Simulation summary

Formula; Symmetry; Case; experiment; Method; Remark; Result
IrRh; P4/mmm, No. 123; -; -; GGA-PBE; -; volume 14.3 Å³ per atom
Na2Mn2AsBi; P4mm, No. 99; -; -; MACE-MPA-0 (machine-learned potential); -; energy of formation -0.15 eV per atom
TaMoN2; Imm2, No. 44; -; -; MACE-MPA-0 (machine-learned potential); -; "shear modulus (Hill average) 160.4 GPa; Young's modulus (Hill average) 423.8 GPa; Poisson's ratio (Hill average) 0.321; longitudinal speed of sound in a polycrystal 7.098 km/s; transverse speed of sound in a polycrystal 3.645 km/s; elastic Debye temperature 555.3 K"
Ga6P3AsSb2; Pm, No. 6; -; -; SevenNet-0 (machine-learned potential); -; energy of formation -0.28 eV per atom
NaNbS2; P63/mmc, No. 194; (0001) plane strained biaxially by -2.25%; -; rVV10; without LO-TO splitting; top optical phonon 408 cm⁻¹
Nb3SnSe2S6; -; two-dimensional (2D) nanosheet, in-plane strain: +6%, biaxial; -; GGA-PBEsol; -; "density of states within about 0.2 eV of the Fermi level 0.390 states/eV per atom; energy relative to the unstrained cell 56.73 meV/atom; mean in-plane stress, positive in tension 3.923 N/m"
B1 SiC; -; -; SiC (phase not stated): formation enthalpy = -65.3 kJ/mol, or -0.338 eV/atom (298 K, marked uncertain); GGA-PBEsol; -; energy of formation 0.38 eV per atom
Mg6N2PSb; P4/mmm, No. 123; -; -; PBE+D3(BJ); doubtful: it includes the strain energy of another functional's geometry; energy of formation -0.77 eV per atom
SiIn; Pm-3m; -; -; r²SCAN; -; "density of states within about 0.2 eV of the Fermi level 0.490 states/eV per atom; mean Fermi velocity 13.56 10⁵ m/s"
BiMnO2S; P4mm, No. 99; -; -; MACE-MPA-0 (machine-learned potential); doubtful: it relaxed to a cell whose proportions differ from the given one's by over 8%; volume 16.4 Å³ per atom
alpha-Li3N; -; +3% biaxial strain parallel to (10-10), zero out-of-plane strain; unstrained Li3N (P6/mmm): static permittivity = 6 (along c, infrared reflectivity); GGA-PBEsol; doubtful; static permittivity 11.3
Mo2CuNiAl8; P4/mmm; -; -; r²SCAN; -; volume 17.3 Å³ per atom